First-principles data

HgIBr in Pnma
functional: r2SCAN+D4
calculated E$_{g}$: 2.34 eV
measured: HgIBr (alloy, Cmc21): band gap 2.7 eV (approximate absorption edge from UV-vis diffuse reflectance)

Fe$_{3}$CrO$_{6}$ in Pc
functional: r2SCAN+U
calculated E$_{g}$: 2.13 eV

Cr$_{5}$F$_{13}$ in C2/m
functional: hybrid DFT (HSE06)
calculated E$_{g}$: 3.10 eV

RbAuTe in Pmma
functional: HSE06 with spin-orbit coupling
calculated E$_{g}$: 1.40 eV

K$_{2}$Hg$_{3}$S$_{4}$ in Ibam
functional: hybrid DFT (HSE06)
calculated E$_{g}$: 2.59 eV

PtIrSbTe$_{2}$ in Pna2$_{1}$
functional: hybrid DFT (HSE06)
calculated E$_{g}$: 0.00 eV

pyrite-type CdO$_{2}$
functional: r2SCAN+rVV10
calculated E$_{g}$: 1.90 eV

TlCuF$_{3}$ in Pm-3m
functional: DFT (r2SCAN)
calculated E$_{g}$: 0.00 eV

LiSiON in Pna2$_{1}$
functional: hybrid DFT (HSE06)
calculated E$_{g}$: 6.03 eV

RbGeCl3 in P21/m
functional: hybrid DFT (HSE06)
calculated E$_{g}$: 4.62 eV
measured: optical gap 3.9 eV (powder, UV-visible absorption edge)

Tl2Mg2Pt3Se6 in R-3m
functional: hybrid DFT (HSE06)
calculated E$_{g}$: 1.78 eV

HgZn4Te5 in I-4
functional: HSEsol
calculated E$_{g}$: 1.72 eV